DFT results

EAM (force field) gives FePdPt₂Ni₄ in P4̄m2 (under 3 GPa) a volume of 12.0 Å³ per atom. DFT (PBEsol) gives YAuSn2S4 in P2/m a volume of 22.1 Å³ per atom. DFT (PBEsol) gives CsAlAsH in P3m1 (+1.6% biaxial strain in the (0001) plane) a volume of 24.5 Å³ per atom. rVV10 predicts that C₁₀H₁₀O₄Te₂ in P1̄ (under 1.5 GPa) (remark: doubtful: the cell isn't fully relaxed) has a volume of 10.4 Å³ per atom. WC gives B2 HfRu a volume of 16.6 Å³ per atom. Experimentally, it has a volume of 16.90 Å³/atom (diffraction). r2SCAN+D3(BJ) predicts that AsCl₃ in R3̄ (under 6 GPa) has a volume of 21.9 Å³ per atom. MACE-MPA-0 (machine-learned potential) predicts that Hf₃RhMn₂Al₃ in P6̄2m (remark: doubtful: it relaxed to a cell whose proportions differ from the given one's by over 8%) has a volume of 16.3 Å³ per atom. PET-MAD-S 1.6 (machine-learned potential) predicts that MgSn2P2 in Cmc21 has a volume of 25.1 Å³ per atom. rVV10 predicts that C5H9NO3S in P1 has a volume of 9.1 Å³ per atom. As measured, it has a volume of 9.70 Å³/atom (298 K, diffraction). DFT (PBEsol) predicts that Sr₂Y₂O₅ in P4/mmm has a volume of 16.6 Å³ per atom. rVV10 predicts that Ne in P6₃/mmc (remark: doubtful: two programs disagree under rVV10) has a volume of 18.5 Å³ per atom. LDA+U gives Na₂UO₄ in Cmmm a volume of 15.5 Å³ per atom. Experimentally, Na2UO4 (Pccn) has a volume of 14.49 Å³/atom (diffraction). r2SCAN meta-GGA gives V₃W₄ in R3̄ a volume of 14.7 Å³ per atom. r2SCAN meta-GGA gives Y5CoAg4 in P4/mmm a volume of 23.0 Å³ per atom. r2SCAN meta-GGA predicts that Ca₂CdO₃ in P3̄m1 has a volume of 13.6 Å³ per atom. r2SCAN meta-GGA predicts that Pb₃Mg₂Se₂Te₃ in R3m has a volume of 29.2 Å³ per atom. BEEF-vdW predicts that RhCuAl₄ in C2/m has a volume of 14.5 Å³ per atom. HSE06+D3(BJ) predicts that C₁₄H₁₀Ga₂Cl₄O₄ in P1̄ has a volume of 13.3 Å³ per atom. DFT (PBEsol) gives CoNi₂In in I4̄m2 a volume of 12.5 Å³ per atom. DFT (PBEsol) predicts that AuAg₆ in R3̄m (under 5 GPa) has a volume of 16.2 Å³ per atom. SevenNet-l3i5+D3(BJ) (machine-learned potential) predicts that C₈H₅BrN₄ in P1̄ (under 3 GPa) has a volume of 9.5 Å³ per atom. MACE-MPA-0 (machine-learned potential) predicts that VSe in Cmcm ([010] axis strained uniaxially by -1.5%) (remark: doubtful: it relaxed to a cell whose proportions differ from the given one's by over 8%) has a volume of 17.9 Å³ per atom. Experiment gives unstrained VSe (P63/mmc) a volume of 16.59 Å³/atom (diffraction). DFT-LDA predicts that ordered Ga₁.₅Al₀.₅NAs in P3m1 has a volume of 16.0 Å³ per atom. DFT (PBEsol) gives Ag₂BiPO₆ in C2/m a volume of 13.8 Å³ per atom.